{"formula": "lanthanum aluminum germanide (LaAlGe)", "sg": "P6/mmm", "xc": "PBEsol", "formation energy per atom [eV/atom]": -0.61}
{"formula": "intermetallic BaAg₅", "sg": "F-43m", "xc": "r2SCAN", "atomic volume [A^3/atom]": 22.0, "lab value": "BaAg5 (P6/mmm): volume 21.94 Å³/atom (diffraction)"}
{"formula": "barium hafnium platinum oxide (Ba₂HfPtO₆)", "sg": "Fm-3m", "xc": "r2SCAN", "remark": "doubtful", "me* [m₀]": 0.47}
{"formula": "magnesium cadmium mercury telluride (MgCd₂HgTe₄)", "sg": "I-42m", "xc": "r2SCAN", "unit cell dimension a [angstrom]": 6.531, "cell length c [angstrom]": 13.10, "density [g/cc]": 5.706, "average nearest-neighbor distance ⟨dNN⟩ [angstrom]": 2.814}
{"formula": "In₂Al₂PAsSb₂", "sg": "Fmm2", "xc": "LDA", "atomic volume [A^3/atom]": 27.0}
{"formula": "intermetallic Ni₅Al₃", "sg": "Cmmm", "case": "(010)-plane biaxial strain: +3%", "xc": "LDA", "minimum optical phonon frequency ω_min at the Γ point (imaginary modes negative) [cm⁻¹]": 111.5}
{"formula": "lithium silver gallium sulfide (LiAgGa₂S₄)", "sg": "I-42m", "xc": "PBEsol", "B0 [GPa]": 59}
{"formula": "Tl2Au2Se3S", "sg": "Amm2", "case": "+1.2% uniaxial strain along [010]", "xc": "HISS", "remark": "doubtful", "calculated band gap [eV]": 0.59}